Computed values

formula & symmetry & system & expt. & theory & result \\
\hline
HgPb$_{2}$Sn$_{3}$Te$_{5}$Se & Cm, no. 8 & - & - & PET-MAD-S 1.6 (machine-learned potential) & bulk modulus B$_{0}$ 36 GPa \\
C28H30O2S2 & P-1 & - & a = 5.118, b = 7.873, c = 15.815 Å (single crystal, 293 K, single-crystal X-ray diffraction, on the paper's own axes) & r2SCAN+D3(BJ) & a-axis lattice constant 4.980 Å; b-axis lattice constant 7.759 Å; lattice parameter c 15.22 Å; crystal density 1.340 g/cc; avg. NN distance r$_{NN}$ 1.167 Å; shortest center-to-vertex distance in the S coordination polyhedron 1.699 Å \\
WHfO$_{4}$ & P2$_{1}$3, no. 198 & - & - & PET-OMat-S (machine-learned potential) & V/N 10.9 Å3/atom \\
Mn3NbZn8 & P3m1 & at 10 GPa & - & SOGGA & electronic density of states near the Fermi level (within about 0.4 eV) 0.554 states/eV per atom; near-E$_{F}$ spin polarization -36.13 %; maximum spin magnetic moment on a single atom 3.235 μB \\